DFT results

Task: estimate the r²SCAN result for In₄AlGaP₂As₄ in Cm.
Answer: mean distance from Al to its 4 nearest neighbours 2.500 Å and mean distance from Ga to its 4 nearest neighbours 2.505 Å

Task: estimate the Stillinger-Weber (force field) result for CdZn3S4 in R3m (at 0.5 GPa).
Answer: volume 20.8 Å³/atom

Q: What does evGW0@r²SCAN give for 3C-aluminum nitride (-3% uniaxial strain along [110])?
A: The calculated smallest direct gap is 6.375 eV.
In the lab, AlN (F-43m) shows a smallest direct gap of 5.93 eV (film, spectroscopic ellipsometry).

Q: What does GGA-PBEsol give for AlIrF₆ in R3̄?
A: The static dielectric constant is 4.8.

Task: estimate the r²SCAN result for Ba₃Sn₂O₇ in Cmmm (+1% biaxial strain in the (001) plane).
Answer: lattice constant a 4.206 Å, lattice constant c 4.063 Å, density 6.589 g/cm³, mean distance to the nearest neighbour 2.253 Å, shortest distance from Ba to its first shell of neighbours 2.810 Å and longest distance from Ba to its first shell of neighbours 2.949 Å

Q: What does HSE12s+SOC give for Pt₃Rh in Pm3̄m (at 2 GPa)?
A: The lowest optical phonon at the zone centre (negative if imaginary) is 133.4 cm⁻¹.

Task: estimate the r²SCAN result for Ba₂SrO₃ in P3̄m1.
Answer: density 5.715 g/cm³, mean distance to the nearest neighbour 2.691 Å, lattice constant a 3.823 Å, lattice constant c 9.419 Å and mean distance from the O site to its 6 nearest neighbours 2.709 Å

Q: What does HSE give for Pt4AgTiCu4 in Pmmm (-3% biaxial strain in the (100) plane)?
A: The density of states within about 0.2 eV of the Fermi level is 0.277 states/eV per atom, the energy relative to the unstrained cell is 15.11 meV/atom and the mean in-plane stress, positive in tension is -5.719 GPa.

Q: What does GGA-PBEsol give for Ba₂CuO₃ in Immm?
A: The density of states within about 0.4 eV of the Fermi level is 0.126 states/eV per atom.

Task: estimate the r²SCAN result for LaNiAl4Ge2 in R-3m (+2% biaxial strain in the (0001) plane, other dimensions held).
Answer: density of states within about 0.2 eV of the Fermi level 0.211 states/eV per atom, energy relative to the unstrained cell 10.36 meV/atom and mean in-plane stress, positive in tension 4.091 GPa

Task: estimate the LDA result for 1T-VTe2 in P-3m1 (-4.5% biaxial strain in the (0001) plane, other dimensions held) (remark: doubtful).
Answer: lowest optical phonon at the zone centre (negative if imaginary) 117.7 cm⁻¹

Task: estimate the HISS result for W₈Hg in I4/mmm (+1.2% uniaxial strain along [001]).
Answer: calculated band gap 0.00 eV